Simulation summary

* Ba (barium metal) (space group Im-3m, #229): LDA bulk modulus 10 GPa; vs experiment: bulk modulus 9.3 GPa (quoted experiment)
* B2 cesium iodide: LDA volume 42.6 Å³ per atom; vs experiment: volume 47.62 Å³/atom (diffraction)
* SnCu$_2$Tl$_2$S$_4$ (space group Ibam, #72): PBE0 calculated band gap 1.94 eV; vs experiment: band gap 1.4 eV (powder)
* Sn$_3$HgCs$_2$S$_8$ (space group P2$_1$2$_1$2$_1$, #19): rev-vdW-DF2 calculated least direct gap 1.43 eV; vs experiment: band gap 2.72 eV (orthorhombic)
* defect chalcopyrite mercury indium selenide: BLYP volume 33.2 Å³ per atom; vs experiment: volume 28.00 Å³/atom (diffraction)
* manganese aluminum oxide spinel (space group Fd-3m, #227): optB88-vdW formation energy -2.85 eV per atom; vs experiment: formation enthalpy -3.1099 eV/atom (cubic, 298 K)
* CaMg2 (space group P63/mmc): BLYP lattice constant a 6.270 Å, lattice constant c 10.125 Å; vs experiment: a = 6.23, c = 10.12 Å (hexagonal, phase in as-cast multiphase Mg-Ca-Mn-Zr-Y alloy, XRD)
* Mn$_2$Al$_3$Si$_3$O$_{14}$H$_3$ (space group P2$_1$/m, #11): PBEsol elastic constant C33 272 GPa, elastic constant C44 59.2 GPa, elastic constant C66 86.4 GPa